First-principles data

Calculations on TiGeSiO6 in P2 with r²SCAN yield a cell volume per atom of 16.6 Å³/atom.

Calculations on TiNbCN in P-6m2 with PET-MAD-S 1.6 (machine-learned potential) yield a softest optical mode frequency at q = 0 (negative if unstable) of 214.5 cm⁻¹.

Calculations on Ce2SnO6 in P-3m1, No. 164 with GGA-PBE yield an electron band mass of 2.34 m₀.

When unstrained TiO2 (anatase, I41/amd) is measured, the hole mass is 0.8 m_e. Calculations on TiO2 in P3221 (+1.5% biaxial strain in the (0001) plane) with LDA yield a hole eff. mass (directional harmonic avg.) of 2.019 m₀.

Calculations on Al4SbPAs2 in Pm, No. 6 with GFN1-xTB (tight binding) yield a cell volume per atom of 22.4 Å³/atom.

With PET-OMAD-S (machine-learned potential), we obtain for RhPt in R-3m a cell volume per atom of 14.2 Å³/atom.

Calculations on a sheet of TiSe2 (-3% biaxial strain in its plane) with GFN1-xTB (tight binding) (remark: without LO-TO splitting) yield a highest-frequency Γ mode without LO–TO splitting of 277 cm⁻¹.

With MACE-MPA-0 (machine-learned potential), we obtain for In3Al2As4Sb in R3m a formation energy of -0.24 eV atom⁻¹.

Calculations on KScHf2O6 in I-42m, No. 121 with GGA-PBEsol yield a cell volume per atom of 12.5 Å³/atom.

Calculations on lanthanum copper oxysulfide in P4/nmm, No. 129 (ε_biax = +2% in the (001) plane) with GGA-PBEsol yield a softest optical mode frequency at q = 0 (negative if unstable) of 60.73 cm⁻¹, a mean electronic dielectric constant ε_∞ of 7.670 and a long-wavelength index of refraction (isotropic average) of 2.769.

With GGA-PBEsol, we obtain for CaMgOS in R3m, No. 160 (at p = 2.5 GPa) a lattice parameter a of 3.485 angstrom, a unit cell dimension c of 17.18 angstrom, a calculated density of 3.100 g/cm³, a mean distance to the closest neighbouring atom of 2.388 angstrom, a shortest bond length from Mg to its first coordination sphere of 2.355 angstrom and a maximum distance from Mg to its first-shell neighbors of 2.471 angstrom.

With SevenNet-l3i5 (machine-learned potential), we obtain for HfZr2N3 in P-3m1, No. 164 a formation energy of -1.75 eV atom⁻¹.

Calculations on MoAl in Cmmm, No. 65 (+1.5% strain applied along the [100] axis) with rSCAN yield a DOS within ~0.2 eV of E_F of 0.542 states/eV per atom.

With GGA-PBEsol, we obtain for Ir2Co3Ni in C2/m, No. 12 (+1.2% strain applied along the [001] axis) a lattice parameter a of 10.92 angstrom, a b-axis lattice constant of 2.591 angstrom, a unit cell dimension c of 5.164 angstrom, a calculated density of 14.46 g/cm³, a mean distance to the closest neighbouring atom of 2.514 angstrom and a shortest bond length from Ir to its first coordination sphere of 2.515 angstrom.

With r²SCAN, we obtain for Mg3Zn5S8 in Pm, No. 6 (ε_biax = -1% in the (100) plane) an electron band mass of 0.22 m₀.

Calculations on gray selenium (Se) (ε_biax = +2% in the (0001) plane) with PBE+D3(BJ) yield a strain energy of 1.525 meV per atom and a ⟨σ_∥⟩ (tension positive) of 0.537 GPa.

With rev-vdW-DF2, we obtain for Sn3CdSe4 in C2/m, No. 12 a cell volume per atom of 26.6 Å³/atom.

As measured, WMoS2Se2 (alloy, P63/mmc) has an optical gap of 1.74 eV (nanostructure, UV-Vis absorbance). With mBJ, we obtain for WMoS2Se2 in P-6m2, No. 187 (ε_biax = +1.2% in the (0001) plane) a calculated min. direct gap of 0.332 eV.

With LDA, we obtain for CoBi2GeO6 in R3, No. 146 a DOS within ~0.2 eV of E_F of 0.622 states/eV per atom, a spin polarisation near the Fermi level of -99.76 % and a maximum site-projected spin moment of 2.476 Bohr magnetons.

Calculations on MnFeCo6 in P4/mmm, No. 123 (-1.6% strain applied along the [110] axis) with LDA yield a ⟨ε_⊥⟩ of 0.378 %.

Measurements on AlN (P63mc) find a formation enthalpy of -76.1 kcal/mol (298 K, dissociation pressure). With LDA, we obtain for aluminium nitride in P63/mmc, No. 194 a formation energy of -1.19 eV atom⁻¹.

Calculations on NbRuRhCo in Pmmm, No. 47 with PET-OMat-S (machine-learned potential) yield a softest optical mode frequency at q = 0 (negative if unstable) of 147.1 cm⁻¹.

With WC, we obtain for a sheet of MnI2 a hole eff. mass (directional harmonic avg.) of 0.533 m₀ and a maximum site-projected spin moment of 4.510 Bohr magnetons.

In experiments on unstrained ZnTe (F-43m), the volume is 28.08 Å³/atom (diffraction). With Stillinger-Weber (force field), we obtain for ZnTe in F-43m (-1.5% uniaxial strain along [110]) a cell volume per atom of 28.2 Å³/atom.